Calculated properties

Task: estimate the SCAN+rVV10 result for Se substituting for P (next to 6 Hf and 3 Os) in HfOsP (P31m) (1 in 9).
Answer: density of states within about 0.4 eV of the Fermi energy 0.409 states/eV per atom

Q: What does PBEsol give for V_Ge^{0} in YIr6Ge3Si (P-6m2) (33-site supercell)?
A: The density of states within about 0.4 eV of the Fermi energy is 0.448 states/eV per atom.

Q: What does PET-OMat-S (machine-learned potential) give for a Li4UO5(110) slab (I4/m) (18.9 Å thick film)?
A: The surface energy γ is 0.46 J/m2.

Q: What does MACE-MPA-0 (machine-learned potential) give for Hg2GePbP4 (I-4)?
A: The C44 is 16.95 GPa, the ν_VRH is 0.368, the polycrystalline longitudinal elastic wave velocity v_l is 3.361 km/s, the v_t (polycrystal) is 1.535 km/s and the Debye temperature (elastic) is 175.1 K.

Task: estimate the HSEsol result for an ordered Cd0.75Hg0.25S(110) slab (Pmn2_1) (10.8 Å thick film).
Answer: electron affinity χ 4.28 eV

Task: estimate the PBEsol result for Au5Ag2Al (Pbam) (remark: without LO-TO splitting).
Answer: top zone-centre optical mode 259 cm-1

Q: What does LDA give for LiAlSe2 (P-4m2)?
A: The calculated bandgap energy is 2.04 eV.
In the lab, LiAlSe2 (Pna21) shows a band gap of 3.6 eV (powder, optical band gap).

Q: What does r2SCAN+D3(BJ) give for a sheet of HfZrS3Se (C2/m) (1 layer)?
A: The electron affinity χ is 5.23 eV.

Task: estimate the PBEsol result for a Ti2Te(001) slab (I4/mmm) (13.1 Å thick film).
Answer: work function Φ 4.01 eV

Q: What does r²SCAN give for ScTa5Nb10C8 (Cm) (distant dopant pair)?
A: The shortest Sc···Sc pair distance d_min is 5.897 angstrom.

Q: What does optB88-vdW give for a BaPtAl2(11-20) slab (R3m) (8.7 Å thick film) (remark: doubtful)?
A: The density of states within about 0.2 eV of the Fermi energy is 0.586 states/eV per atom.

Q: What does r²SCAN give for Nb5CrW4 (Cm)?
A: The density of states within about 0.4 eV of the Fermi energy is 0.707 states/eV per atom and the ΔH_mix relative to Cr3W2 (C2/m) and Nb3W2 (C2/m) is 9.227 meV/atom.